Simulation summary

r2SCAN+rVV10 run on trigonal SnHf2S3Te3 (P3m1, trigonal) finished: elastic constant C33 = 34.21 GPa, elastic constant C44 = 8.04 GPa, Poisson's ratio (Voigt–Reuss–Hill average) = 0.260
DFT-r2SCAN run on orthorhombic ZnNiMg (Imma, orthorhombic) finished: bulk resistivity at room temperature = 8.0 micro-ohm cm
HSE03 run on Ti3FeRh2 (P4/mmm) (remark: doubtful: the cells may be in different spin or electronic states, so their differences needn't come from the stated change) finished: wavenumber of the lowest-lying optical phonon at the Brillouin zone centre (negative if imaginary) = 45.26 cm^-1
DFT-HSE06 run on hexagonal Ir3Co2Ti3 (P-62m, hexagonal), under uniaxial strain of -3.6% in the [0001] direction finished: calculated band gap = 0.00 eV
SCAN+rVV10 run on 3R-tungsten disulphide, under uniaxial strain of +1.2% in the [1-100] direction finished: atomic volume = 18.1 Å³ per atom [measured: unstrained WS2 (R3m): volume 17.74 Å³/atom (diffraction)]
DFT-PBEsol run on cubic AgPdYCa (F-43m, cubic) finished: atomic volume = 21.9 Å³ per atom
PET-OMat-S (machine-learned potential) run on rhombohedral Sc2N (R-3m, rhombohedral) finished: atomic volume = 16.2 Å³ per atom
DFT-r2SCAN run on tetragonal Ca2SrBaSb2O (I4mm, tetragonal), -3.6% (001) biaxial strain, out-of-plane dimension fixed (remark: without LO-TO splitting) finished: highest Γ-point phonon frequency = 333 cm^-1
DFT-PBEsol run on orthorhombic InCu2Ag (Ama2, orthorhombic) finished: ΔHf = 0.03 eV/atom
rSCAN run on orthorhombic ZrLi2K2Te4 (C222, orthorhombic) (remark: doubtful: it includes the strain energy of another functional's geometry) finished: ΔHf = -1.18 eV/atom
DFT-HSE06 run on monoclinic HgZnPt2Hf2 (C2/m, monoclinic), (001) plane strained biaxially by +1.6% finished: atomic volume = 18.3 Å³ per atom
DFT (LDA) run on BaMgZrSe4 (P4/nbm), +1.6% biaxial strain in the (001) plane finished: calculated band gap = 2.37 eV
DFT-PBEsol run on Na3ReO4 (I-42m) finished: ΔHf = -1.62 eV/atom
r2SCAN+D3(BJ) run on PS2 (C2/m) finished: average P-site bond length (5 nearest neighbors) = 2.411 Å
DFT (LDA) run on rhombohedral InAg5 (R32, rhombohedral) finished: near-Fermi-level density of states (DOS, window half-width ≈ 0.2 eV) = 0.284 states/eV per atom
SevenNet-0 (machine-learned potential) run on Ru2PtPd (P4/mmm) finished: ΔHf = 0.15 eV/atom